Simulation summary

SnClF [Pnma] / rev-vdW-DF2 / volumetric mass density 4.28 g/cc / energy above the lowest-energy combination of other phases -9 meV per atom
BaGe2 (barium digermanide) [Fd-3m, cubic] / r²SCAN / average volume per atom 25 A^3/atom [experimental value: BaGe2 (I41/amd): volume = 27.76 Å³/atom (diffraction)]
KNaReH9 [P-62m] / the Bethe-Salpeter equation (on r2SCAN's bands) / Eb^BSE (lowest singlet exciton) 1.398 eV / first bright exciton energy above S1 118 meV / E(first non-dark singlet) − E(S1) 118 meV / first bright exciton's total oscillator strength 0.96 per nm³ / oscillator strength of the first bright exciton along its strongest polarization direction 1.4 per nm³ / exciton singlet–triplet splitting 587.8 meV
cinnabar (mercury(II) sulfide) [P3221, trigonal] / HSE06+D3 / magnetization M 0.0 Bohr magnetons per atom